Task: estimate the r2SCAN result for Bi2Ca2Sr2O (space group Imm2).
Answer: calculated smallest direct gap 1.361 eV

Q: What does RPBE give for Mo2Ta2Ge3Si5 (space group Amm2)?
A: The calculated band gap is 0.00 eV.

Task: estimate the MACE-MPA-0 (machine-learned potential) result for Al3GaO6 (space group R-3) (12% unlike-species pairs, R-3 ordering).
Answer: volume 9.0 Å³ per atom

Q: What does PET-MAD-S 1.6 (machine-learned potential) give for ZnMgNa2As2 (space group P-4m2) ((001) biaxial strain, ε = -2%)?
A: The energy relative to the unstrained cell is 5.010 meV/atom and the mean in-plane stress, positive in tension is -1.971 GPa.

Q: What does PBE give for InScO3 (space group R3c)?
A: The lowest optical phonon at the zone centre (negative if imaginary) is 132.5 cm⁻¹.

Q: What does HSE06 give for GaIn2As3 (space group I-4m2) (-2.4% equibiaxial strain in (001), other strain components zero)?
A: The calculated band gap is 0.61 eV.

Q: What does revPBE+D3(BJ) give for a 2D sheet of ZnCl2?
A: The electron affinity is 3.06 eV.

Q: What does PBEsol give for TiSi (space group Cmmm)?
A: The volume is 14.1 Å³ per atom.

Experiment gives ZrO2 (P42/nmc) a Young's modulus of 200 GPa (tetragonal, ceramic). Experiment gives ZrO2 (monoclinic, P21/c) a shear modulus of 96.3 GPa (polycrystal, 298 K).
Q: What does PBE give for t-ZrO2?
A: The shear modulus (Hill average) is 49.00 GPa, the Young's modulus (Hill average) is 132.4 GPa, the elastic constant C11 is 330.5 GPa, the elastic constant C12 is 203.8 GPa and the elastic constant C13 is 40.09 GPa.

Task: estimate the LDA result for BiVS4 (space group P-6m2) (-2.4% uniaxial strain along [1-100]).
Answer: density of states within about 0.2 eV of the Fermi level 0.701 states/eV per atom, spin polarisation near the Fermi level -28.10 % and largest spin moment on one atom 0.783 μB

Q: What does PBEsol give for TiHfPb2O6 (space group P4/mmm)?
A: The volume is 12.9 Å³ per atom.

Task: estimate the r2SCAN result for AgLi2SbBr6 (space group Fm-3m).
Answer: calculated smallest direct gap 2.199 eV

Q: What does PBE give for CsKNiF6 (space group F-43m) (remark: doubtful)?
A: The lowest optical phonon at the zone centre (negative if imaginary) is 45.23 cm⁻¹.

Experiment gives unstrained InS (orthorhombic, Pnnm) a band gap of 1.9 eV.
Task: estimate the GLLB-SC result for InS (space group Pnnm) (+3.6% equibiaxial strain in (100), other strain components zero).
Answer: calculated band gap 2.31 eV

Task: estimate the PBE result for a 2D sheet of BiSnSbTe4 (+1.5% equibiaxial in-plane strain).
Answer: mean distance to the nearest neighbour 3.119 Å, height between the outermost atoms 11.06 Å, shortest distance from Bi to its first shell of neighbours 3.088 Å and longest distance from Bi to its first shell of neighbours 3.307 Å

Q: What does PBEsol give for Zn3Mg2O5 (space group Imm2) (-1% strain applied along the [100] axis)?
A: The volume is 11.8 Å³ per atom.

Q: What does PBE give for Al5BN3P3 (space group Cm)?
A: The volume is 14.2 Å³ per atom.

Q: What does r2SCAN give for W3Mo5N8 (space group P-3m1) (at 12 GPa)?
A: The volume is 9.8 Å³ per atom.

Task: estimate the HSE06@PBE result for SnZnO2 (space group P4mm).
Answer: calculated band gap 2.19 eV

Task: estimate the PBEsol result for Zr4O7Te (space group Pmm2) (-1.2% uniaxial strain along [010]).
Answer: longest distance from O to its first shell of neighbours 2.251 Å and mean transverse strain 0.265 %

Task: estimate the rev-vdW-DF2 result for Pb4Sb2S5Te2 (space group R-3m) (-1.6% uniaxial strain along [1-100]).
Answer: volume 27.6 Å³ per atom

When Si3N4 (P63/m) is measured, the highest zone-centre phonon is 1047 cm⁻¹ (Raman).
Q: What does PBE give for β-Si3N4 (space group P63/m) (P63/m symmetry prior to optimization) (remark: without LO-TO splitting)?
A: The highest zone-center phonon is 1029 cm⁻¹.

Q: What does PBEsol give for Al2GaP2Sb (space group P3m1)?
A: The formation energy is -0.28 eV per atom.

Q: What does PET-OMat-S (machine-learned potential) give for PbRu2SnO6 (space group P4/mmm)?
A: The volume is 12.6 Å³ per atom.